Formula	Symmetry	Case	Method	Calculated band gap [eV]	experiment
V2ZrC	Cmcm	-	HSE06	0.00	-
GaBNP	P3m1	(10-10) plane strained biaxially by -1.5%	r2SCAN	0.77	-
AgNiC4N4	Cmcm	-	LDA	0.00	-
Au2HfSc2	P-3m1	-	HSEsol	0.00	-
MgO2	Pa-3	-1.5% biaxial strain in the (001) plane	HSE06	6.60	MgO2 (Pa-3): optical gap 4.41 eV (nanostructure, UV-Vis absorption)
ScSr2O3Cl	P4/nmm	-	HSE06	5.48	-
In4NAs3	P3m1	-	SG4	0.00	-
ordered CuS0.5Te0.5	R3m	-	LDA	0.00	-